Computed values

[MACE-MPA-0 (machine-learned potential)] VAu2 (space group Cmcm): atomic volume = 16.7 A^3/atom; vs measured: volume 15.93 Å³/atom (diffraction)
[PET-OMat-S (machine-learned potential)] NbRu2Cu (space group P4/mmm): atomic volume = 14.3 A^3/atom
[DFT-PBEsol] Mg2SnSiN4 (space group I-4): atomic volume = 12.2 A^3/atom
[GFN1-xTB (tight binding)] GaAl2P2As (space group P3m1), under uniaxial strain of +2% in the [11-20] direction: atomic volume = 22.1 A^3/atom
[DFT-r2SCAN] ScInW2O8 (space group P-3m1), at 4 GPa: atomic volume = 16.5 A^3/atom
[DFT-r2SCAN] Pt5InP (space group P4/mmm): atomic volume = 15.8 A^3/atom
[DFT-PBEsol] 2H-gallium monoarsenide: atomic volume = 22.7 A^3/atom; vs measured: GaAs (F-43m): volume 22.59 Å³/atom (diffraction)
[DFT-HSE06] barium hexafluorostannate (BaSnF6) (space group Fm-3m), -1.6% biaxial strain parallel to (001): atomic volume = 23.0 A^3/atom